First-principles data

According to EAM (force field), Ta5W (P-1) has a mean atomic volume of 17.6 Å³/atom.
According to rSCAN, KTlS (P3m1) (remark: doubtful: it includes the strain energy of another functional's geometry) has an enthalpy of formation of -0.86 eV/atom.
At the PBEsol level, C2 Sc3 (#164) (remark: doubtful) shows a phonon-limited basal-plane resistivity at 300 K of 53.98 micro-ohm cm, a phonon-limited electrical resistivity ρc at 300 K of 564.0 micro-ohm cm, an electron-phonon coupling strength λ of 0.300 and a mean free path of electrons at 300 K of 4.282 nm.
At the r2SCAN level, Al1 Br5 Cs2 (#123) shows a frequency of the lowest Γ-point optical mode (negative values denote imaginary frequencies) of -118.6 cm-1.
At the PBEsol level, Hg3 S2 Se1 (#44) (remark: doubtful: two programs disagree under PBEsol) shows a mean phonon thermal conductivity κph at a temperature of 300 K of 1.039 W/m·K and a κl,avg (300 K, no isotope scattering) of 1.042 W/m·K.
According to PBEsol, Co1 Ru7 (#225) has a crystallographic density Dx of 12.23 g/cm3, a nearest-neighbor distance averaged over all atoms of 2.640 Å, an a of 7.466 Å and an avg. NN distance at the Ru site (12 neighbors) of 2.640 Å.
According to HSE06, Ga3 Sb3 Se2 Te4 (#2) has a mean atomic volume of 28.3 Å³/atom.
According to HSE06, F6 In1 Ta1 (#148) (remark: doubtful) has a hole effective mass mh* harmonically averaged over directions of 1.293 m_0.
In experiments on Si (Fd-3m), the volume is 20.02 Å³/atom (300 K, diffraction). According to PET-OMAD-S (machine-learned potential), silicon (Si) (#12) has a mean atomic volume of 20.8 Å³/atom.
According to PET-OMAD-S (machine-learned potential), Cs1 H2 Si1 (#5) has an enthalpy of formation of -0.17 eV/atom.
According to TASK, Na4H2O2BrCl (Pm) has a calculated Eg of 6.76 eV.
According to HSEsol, CsBiSeTe (R3m) has a mean atomic volume of 36.0 Å³/atom.
According to PBEsol, ordered In0.75Al0.25P0.25As0.75 (#160) (-1.5% [1-100] uniaxial strain) has a frequency of the lowest Γ-point optical mode (negative values denote imaginary frequencies) of 35.36 cm-1.
At the r2SCAN level, ordered Mg0.6Zn0.4Se0.2Te0.8 (#160) shows a calculated Eg of 1.24 eV.
At the PBEsol level, Lu2SSeH2 (P-3m1) shows a second-order elastic constant C13 of 42.47 GPa, a second-order elastic constant C33 of 201.5 GPa, a second-order elastic constant C44 of 82.09 GPa, a νH of 0.181, a polycrystalline longitudinal sound velocity of 4.795 km s⁻¹ and a vt (polycrystal) of 2.992 km s⁻¹.
According to PBEsol, H4 Te1 Y2 (#166) has a Debye temperature ΘD from the average sound velocity of 451.9 K.
At the PBEsol level, ordered Ge0.2Si0.8C (#119) (remark: doubtful) shows a hole effective mass mh* harmonically averaged over directions of 0.470 m_0.
At the HSE06 level, NiAs-type niobium monosulfide ((10-10)-plane biaxial strain: -3%) (remark: without LO-TO splitting) shows a highest Γ-point phonon frequency of 421 cm-1.
At the PBEsol level, Hf2ZrIr6Pt3 (C2/m) (-1.5% biaxial strain in the (001) plane) shows a mean atomic volume of 15.0 Å³/atom.
According to BEEF-vdW, Cu2 Li1 Pt1 Ti8 (#12) has a mean atomic volume of 15.9 Å³/atom.
At the MACE-MPA-0 (machine-learned potential) level, Al3 Cu1 Ti2 (#166) ((11-20) biaxial strain, ε∥ = +2.25%, ε⊥ = 0) shows an energy relative to the unstrained structure of 13.45 meV atom⁻¹ and a direction-averaged in-plane stress σip (positive for tension) of 5.853 GPa.
According to GW (G0W0 from r2SCAN), Hf1 O6 Sc1 Ta1 (#102) has a calculated Eg of 5.22 eV.
When Mn3GaN (cubic, Pm-3m) is measured, the ordered moment is 2.34 μB (for Mn, 4.2 K). According to MS1, manganese gallium nitride (Mn3GaN) (#123) (remark: not the ground state) has an electronic DOS in a window of about ±0.4 eV centered on the Fermi energy of 0.683 states/eV per atom and a largest on-site spin moment of 2.734 μB.
At the r2SCAN+D3(BJ)-ATM level, Li3 S2 Se2 V1 (#35) shows a calculated Eg of 1.87 eV.